Calculated properties

orthorhombic intermetallic NbW (#65) by DFT (r2SCAN) -> DOS within ~0.2 eV of E_F 0.651 states/eV per atom, mean magnitude of the group velocity on the Fermi surface 7.202 10⁵ m/s
WCoCu (P3112) by DFT (PBE) -> DOS within ~0.2 eV of E_F 0.929 states/eV per atom
γ′-AlNi3, uniaxial [001] strain of +2.4% by DFT (PBEsol) -> DOS within ~0.2 eV of E_F 0.924 states/eV per atom, mean magnitude of the group velocity on the Fermi surface 2.353 10⁵ m/s, spin polarization near E_F -37.90 %, largest single-site spin moment (m_max) 0.232 Bohr magnetons, strain energy per atom 2.753 meV/atom, stress along the uniaxial loading direction (positive for tension) 3.462 GPa [experimental value: unstrained AlNi3 (cubic Cu3Au type (L1_2), Pm-3m): ordered moment 0.075 μB (for Ni, magnetisation)]
titanium nitride TiN by DFT (r2SCAN) -> DOS within ~0.2 eV of E_F 0.411 states/eV per atom, mean magnitude of the group velocity on the Fermi surface 7.256 10⁵ m/s